DFT results

According to GGA-PBE, rock-salt NTh (space group Fm-3m) has a lattice constant a of 5.173 Å. Measurements on it find a = 5.159 Å (NaCl type, 298 K, melted, up to 1.2% oxygen impurity, Debye-Scherrer X-ray diffraction).

At the revPBE level, chalcopyrite As2SiZn (space group I-42d) shows a lattice constant a of 5.710 Å and a lattice constant c of 11.111 Å. Experiment gives it a = 5.606, c = 10.886 Å (experimental value quoted from earlier work).

According to revPBE+D3, CuP2 (space group P21/c) has a lattice constant a of 5.722 Å, a lattice constant b of 4.703 Å, a lattice constant c of 7.334 Å and a cell angle β of 113.48 degrees. In experiments on it, a = 5.8, b = 4.806, c = 7.526 Å (X-ray diffraction, on the paper's own axes).

At the r2SCAN+D3 level, CaNO2Ta (space group Pmc21) shows a lattice constant a of 7.767 Å, a lattice constant b of 5.539 Å and a lattice constant c of 5.646 Å.

At the revPBE level, Sm2Ti2O5S2 (space group I4/mmm) shows a lattice constant a of 3.856 Å and a lattice constant c of 23.432 Å. In experiments on it, a = 3.819, c = 22.964 Å (diffraction).

At the HSE level, yuanjiangite (AuSn) shows a lattice constant a of 4.371 Å and a lattice constant c of 5.596 Å. Experiment gives AuSn (P63/mmc) a = 4.32, c = 5.53 Å (NiAs type).

According to r²SCAN, AgInTe2 (space group I-42d) has a lattice constant a of 6.516 Å and a lattice constant c of 12.839 Å. When it is measured, a = 6.42, c = 12.59 Å (chalcopyrite, 298 K).

According to GGA-PBEsol, CaMgSi (space group Pnma) has a lattice constant a of 7.392 Å, a lattice constant b of 4.393 Å and a lattice constant c of 8.240 Å. Experiment gives it a = 7.441, b = 4.41, c = 8.292 Å (100 K, diffraction, on the paper's own axes).

According to revPBE+D3, Sr2YTaO6 (space group P21/c) has a lattice constant a of 5.809 Å, a lattice constant b of 5.892 Å, a lattice constant c of 10.078 Å and a cell angle β of 125.01 degrees.

According to HSE, CuNb2Se12Tl3 (space group P21/c) (remark: it relaxed far from the starting structure) has a lattice constant a of 9.958 Å, a lattice constant b of 13.905 Å, a lattice constant c of 17.219 Å and a cell angle β of 119.09 degrees.

According to vdW-DF2, In3Yb (space group Pm-3m) has a lattice constant a of 4.882 Å. Experiment gives it a = 4.616 Å (diffraction).

According to r2SCAN+D4, xenotime HoO4P has a lattice constant a of 6.842 Å and a lattice constant c of 5.984 Å. Experiment gives it a = 6.891, c = 6.031 Å (zircon).